Calculated properties

| compound | space group | system | experiment | method | remark | result |
|---|---|---|---|---|---|---|
| Ga4Al3P3As4 | #160 | - | - | PBE | - | effective mass of electrons 0.10 m_e |
| Ba3TaPb2O9 (barium tantalum lead oxide) | #123 | cell parameters taken from Ba3TaTi2O9 | - | LDA | - | calculated bandgap 0.00 eV |
| MoSeTe | #164 | biaxially strained by -3.6% in the (0001) plane, cell otherwise fixed | - | r²SCAN | - | calculated smallest valence-to-conduction band gap at the same k-point 1.221 eV |
| Sr2TiSnO6 (strontium titanium tin oxide) | #87 | -1.5% biaxial strain parallel to (100) | - | PBEsol | - | V/N 12.3 Å³ per atom |
| Ru | Fm-3m | - | Ru (P63/mmc): bulk modulus = 320.8 GPa (300 K) | PBEsol | - | B0 343 GPa |
| MnFe | P4/mmm | - | - | PBEsol | doubtful: the run may have ended in a false, metastable or unconverged electronic or spin state | V/N 10.1 Å³ per atom |
| WMoS4 (tungsten molybdenum sulfide) | - | nanosheet | - | GFN1-xTB (tight binding) | - | directionally averaged hole effective mass (harmonic mean) 1.170 m_e |
| PbS (lead sulfide) | #186 | - | PbS (Fm-3m): highest zone-centre phonon = 65.04 cm⁻¹ (300 K, zone-centre TO phonon) | r2SCAN+rVV10 | without LO-TO splitting | highest phonon wavenumber at q = 0 (without LO–TO splitting) 248 cm⁻¹ |
| HfTiS4 (hafnium titanium sulfide) | #10 | - | - | PBE | doubtful: the gap is so narrow that the bands may be crossed or inverted | calculated smallest valence-to-conduction band gap at the same k-point 0.303 eV |
| TaNbSe2Te2 | #156 | - | - | PBE+D3(BJ) | - | density of states within about 0.2 eV of the Fermi energy 0.931 states/eV per atom |
| Cs2PbO3 (cesium lead oxide) | #36 | - | - | HSE06@PBE | - | calculated bandgap 2.73 eV |
| ScAlO3 | R-3 | - | - | WC | doubtful: it includes the strain energy of another functional's geometry | formation energy -3.40 eV per atom |
| Li3Ag3Sn2 intermetallic | #25 | - | - | PET-OMAD-S (machine-learned potential) | - | lowest zone-center optical phonon frequency (negative if imaginary) 76.97 cm⁻¹ |
| Ge7Sn | Amm2 | - | - | MACE-MPA-0 (machine-learned potential) | - | V/N 24.8 Å³ per atom |
| Hf3S4Se2 | - | sheet, -0.75% biaxial strain in its plane | - | r²SCAN | doubtful | effective mass of electrons 0.41 m_e |
| YCo5 intermetallic | #191 | +1.5% biaxial strain parallel to (0001) | unstrained YCo5 (P6/mmm): volume = 14.06 Å³/atom (diffraction) | PET-OMat-S (machine-learned potential) | - | V/N 14.0 Å³ per atom |